DFT results

According to PBE, AgSrOF [P4/nmm, No. 129] (remark: doubtful) has a harmonic mean of the directional hole effective masses of 1.323 m_e.
At the LDA level, AlGaIn2O6 [Cm, No. 8] shows a calculated min. direct gap of 1.956 eV.
At the PET-MAD-S 1.6 (machine-learned potential) level, ScP2S4I [P4/mmm] (at 6 GPa) shows an atomic volume of 23 Å3/atom.
At the MACE-MPA-0 (machine-learned potential) level, RuNiBi2 [P-3m1] shows a bulk modulus K of 97 GPa.
At the SevenNet-l3i5 (machine-learned potential) level, Al2YLaO6 [Fm-3m, No. 225] (remark: without LO-TO splitting) shows a highest-frequency Γ mode without LO–TO splitting of 770 cm-1.
According to PET-OMAD-S (machine-learned potential), Si5Ge7 [P3, No. 143] has a G_Hill of 45.49 GPa, a VRH-averaged elastic modulus E of 113.0 GPa, an elastic stiffness coefficient c11 of 136.1 GPa, an elastic stiffness coefficient c12 of 44.95 GPa, an elastic stiffness coefficient c13 of 33.56 GPa and an elastic stiffness coefficient c33 of 161.1 GPa.
According to PBE, AuNa2P [Cmcm, No. 63] (-0.5% [001] uniaxial strain) (remark: without LO-TO splitting) has a highest-frequency Γ mode without LO–TO splitting of 331 cm-1.
Experimentally, Si (Cmcm) has a smallest direct gap of 1.51 eV (single crystal, optical absorption). At the HSE06@PBE level, open-framework elemental silicon (Si24) [Cmcm, No. 63] shows a calculated min. direct gap of 1.136 eV.